formula; symmetry; case; method; result; observed
orthorhombic O2Se; Ama2, no. 40; treated as non-magnetic; r²SCAN+rVV10; volume 15.0 Å³ per atom; O2Se (P42/mbc): volume 14.65 Å³/atom (173 K, diffraction)
tetragonal RbSe2Tl; I4/mcm, no. 140; -; a fit to the RPA's screening (on r²SCAN's bands); inverse range of the screening 1.17 Å⁻¹; -
tetragonal Cs2NiO2; I4/mmm, no. 139; (001) facet, against: water; DFT-r2SCAN; "semilocal ionisation energy 3.21 eV; semilocal electron affinity 1.04 eV"; -
triclinic B2P2Si; P1, no. 1; treated as non-magnetic; DFT-r2SCAN; "density 2.84 g/cm³; cohesive energy 5.05 eV/atom"; -
cubic double perovskite Ba2NaO6Os; -; -; DFT-r2SCAN; "largest atomic moment 0.44 μB; magnetisation 0.08 T; size of the spin polarisation at Fermi level 97 %; lead of parallel spins over the best other order 10 meV per magnetic atom"; saturation moment per atom 0.02 μB (double perovskite)
cubic Co6Ni16Y6Zn; Fm-3m, no. 225; double counting: fixed, kelvin: 600; PBEsol+DMFT at 600 K with a fixed double counting; magnetic ions' share of the states at the poorer edge of the gap by DMFT, taken as 0 if there is no gap or a wide band sets it 0.0 %; -
monoclinic InN3SnZn; Cc, no. 9; -; DFT-r2SCAN; "density 6.66 g/cm³; energy above competing phases 14 meV/atom; cohesive energy 3.66 eV/atom"; -
rhombohedral LaO2Tl; R-3m, no. 166; -; r²SCAN+rVV10; volume 19.0 Å³ per atom; -